Task: estimate the PET-OMAD-S+D3(BJ) (machine-learned potential) result for SbSBr (space group Pnma) (+1% (010) biaxial strain).
Answer: volume per atom 24.3 A^3/atom
When unstrained SbSBr (Pnma) is measured, the volume is 26.18 Å³/atom (diffraction).

Task: estimate the r2SCAN result for InLi₃F₆ (space group Fm3̄m).
Answer: volume per atom 12.5 A^3/atom